DFT results

HSE06@PBE predicts that the (11-20) surface of MgCdZnTe3 (P3m1) (4.5 Å film) has a calculated electronic band gap of 3.04 eV.
When bulk CuCl (sphalerite, F-43m) is measured, the band gap is 3.4 eV (4.2 K, direct). DFT (LDA) predicts that the zincblende CuCl(110) surface (t_film = 9.6 Å) (remark: doubtful: the cells may differ in a second way, such as a distortion that only some of them made, so their differences needn't come from the stated change) has a calculated electronic band gap of 1.06 eV.
Experiment gives bulk GaAs0.6P0.4 (alloy, F-43m) a band gap of 1.91 eV (300 K). HSE06@PBE gives the Ga5P2As3(100) surface (Imm2) (t_film = 5.9 Å) a calculated electronic band gap of 0.94 eV.
HSE06@PBE gives the (11-20) surface of Al2CS (R3m) (10.4 Å film) a calculated electronic band gap of 1.79 eV.